Calculated properties

compound	symmetry	case	theory	remark	result	expt.
BaLa₂O₄	Cmcm, orthorhombic	-	MACE-MPA-0 (machine-learned potential)	without LO-TO splitting	top optical phonon 520 cm⁻¹	-
stannite Cu₂CdGeTe₄	-	-0.8% uniaxial strain along [001]	DFT-r2SCAN	without LO-TO splitting	top optical phonon 223 cm⁻¹	-
Sr₂Sc	R3̄m, rhombohedral	-	HISS	-	elastic constant C13 10.48 GPa; elastic constant C33 30.94 GPa; elastic constant C44 6.99 GPa; Poisson's ratio (Hill average) 0.327; longitudinal speed of sound in a polycrystal 3.049 km/s; transverse speed of sound in a polycrystal 1.547 km/s	-
Ba₂AlNbO₆	Fm3̄m, cubic	-	DFT-r2SCAN	-	energy of formation -3.23 eV per atom	-
Ta₃In	P4/mmm, tetragonal	-	RPA@r2SCAN	-	energy of formation 0.00 eV per atom	-
NaBaHgSb	F4̄3m, cubic	-	PET-OMAD-S (machine-learned potential)	-	longitudinal speed of sound in a polycrystal 2.592 km/s; transverse speed of sound in a polycrystal 1.336 km/s; elastic Debye temperature 141.6 K	-
ramsdellite TiO₂	-	at 20 GPa	PET-OMAD-S (machine-learned potential)	-	volume 8.6 Å³ per atom	TiO2 (Pnma) at ambient pressure: volume 11.43 Å³/atom (diffraction)
CuAl2-type AgIn₂	-	at 0.5 GPa	PET-MAD-S 1.6 (machine-learned potential)	-	lowest optical phonon at the zone centre (negative if imaginary) 39.95 cm⁻¹	-
BP	R3̄m, rhombohedral	-	G0W0+BSE	-	refractive index at 589 nm with excitons 3.203	BP (F-43m): refractive index 3.251 (at 500 nm, 298 K)
SrPt₂Hg₃	P6/mmm, hexagonal	on the lattice of SrPt2Zn3	SevenNet-l3i5 (machine-learned potential)	without LO-TO splitting	top optical phonon 233 cm⁻¹	-
CaGaN	P4/nmm, tetragonal	-	DFT-PBEsol	-	resistivity at 300 K 13.2 μΩ cm	-
SrCaAuAl	Amm2, orthorhombic	-	DFT-r2SCAN	-	energy of formation -0.51 eV per atom	-
rock salt LiBr	-	-	DFT-PBEsol	-	bulk modulus 29 GPa	bulk modulus 23.52 GPa (NaCl structure, ultrasonic)
Sc₂CuAgSn₂S₆	Cm, monoclinic	-	DFT-r2SCAN	-	energy of formation -1.12 eV per atom	-
Ba₄CoCuO₆	C2/m, monoclinic	-	DFT-r2SCAN	-	volume 17.4 Å³ per atom	-
KGaSnS₄	I4̄, tetragonal	+0.75% biaxial strain in the (001) plane	TM	-	volume 27.0 Å³ per atom	-
Ga₅Al₂P₃Sb₄	R3m, rhombohedral	+1.5% biaxial strain in the (0001) plane	HSE12s+SOC	-	volume 25.7 Å³ per atom	-
SnSe₂	I4̄2d, tetragonal	-1.5% uniaxial strain along [110]	DFT-HSE06	without LO-TO splitting	top optical phonon 247 cm⁻¹	-
Sc₂AlN₃	P2/m, monoclinic	-	DFT-PBEsol	-	shear modulus (Hill average) 165.2 GPa; Young's modulus (Hill average) 396.6 GPa; Poisson's ratio (Hill average) 0.200; longitudinal speed of sound in a polycrystal 10.18 km/s; transverse speed of sound in a polycrystal 6.233 km/s	-
Pb3HgSeTe3	Amm2	-	DFT-PBEsol	-	lowest optical phonon at the zone centre (negative if imaginary) 24.24 cm⁻¹	-
CaLaPd₂Sb₂	P3̄m1, trigonal	on the lattice of BaLaPd2Sb2	DFT-PBEsol	without LO-TO splitting	top optical phonon 188 cm⁻¹	-
Na₂N₃Br	P4/mbm, tetragonal	-	revTPSS	doubtful	hole mass (harmonic mean over directions) 1.333 m_e	-
MoIn₄	Im3̄m, cubic	-	DFT-HSE06	without LO-TO splitting	top optical phonon 238 cm⁻¹	-
Mn₅Pt	Cmmm, orthorhombic	-	DFT-PBEsol	doubtful	bulk modulus 182 GPa	-